DFT results

Q: What does SevenNet-l3i5 (machine-learned potential) give for lead titanium niobium oxide (Pb2TiNbO6) (P4/mmm)?
A: The G_Hill is 70.36 GPa, the Hill Young's modulus EH is 184.3 GPa, the C11 is 285.9 GPa, the C12 is 98.43 GPa, the C13 is 101.0 GPa and the C33 is 278.5 GPa.

Task: estimate the GGA-PBEsol result for hafnium tungsten nitride (HfWN2) (P-6m2) (-0.8% [0001] uniaxial strain).
Answer: electronic density of states near the Fermi level (within about 0.2 eV) 0.329 states/eV per atom

Task: estimate the SevenNet-l3i5 (machine-learned potential) result for delta2-MoN (+2.25% [0001] uniaxial strain).
Answer: volume 10.3 Å³/atom
Experimentally, unstrained MoN (P63mc) has a volume of 10.01 Å³/atom (diffraction).

Q: What does PET-OMAD-S+D3(BJ) (machine-learned potential) give for InGaAlN3 (Cm)?
A: The E_form is -0.74 eV/atom.

Task: estimate the GGA-PBE result for Zr2HfGeS8 (P-4m2).
Answer: volume 20.7 Å³/atom

Q: What does PBEsol+SOC give for intermetallic TaWRu3Co3 (P4mm) (biaxial ε∥ = +0.75%, (001) plane)?
A: The electronic density of states near the Fermi level (within about 0.2 eV) is 0.917 states/eV per atom.

Task: estimate the GGA-PBEsol result for yttrium aluminum nitride (YAl2N3) (Cmc2_1).
Answer: directionally averaged hole effective mass (harmonic mean) 1.280 m₀

Q: What does GGA-PBEsol give for Ta2O5 (Cmmm) (+2.4% biaxial strain in the (010) plane, other dimensions held)?
A: The directionally averaged hole effective mass (harmonic mean) is 2.355 m₀, the E_strain is 27.22 meV atom⁻¹ and the average in-plane stress (tensile positive) is 12.79 GPa.

Q: What does HSE06@PBE give for rubidium aluminum oxide (RbAlO2) (Fd-3m)?
A: The computed electronic band gap is 5.10 eV.

Task: estimate the GGA-PBEsol result for ordered Ge1.5Si1.5N4 (P-6) (under biaxial strain of +3% in the (0001) plane, other dimensions fixed).
Answer: average in-plane stress (tensile positive) 13.83 GPa

Q: What does MACE-MPA-0 (machine-learned potential) give for tungsten niobium oxide (WNbO4) (Cmmm) (remark: doubtful: it relaxed to a cell whose proportions differ from the given one's by over 8%)?
A: The bulk modulus B0 is 149 GPa.

Q: What does GLLB-SC give for tantalum vanadium oxide (Ta3VO10) (Pm) (under an applied pressure of 5 GPa)?
A: The directionally averaged hole effective mass (harmonic mean) is 2.952 m₀.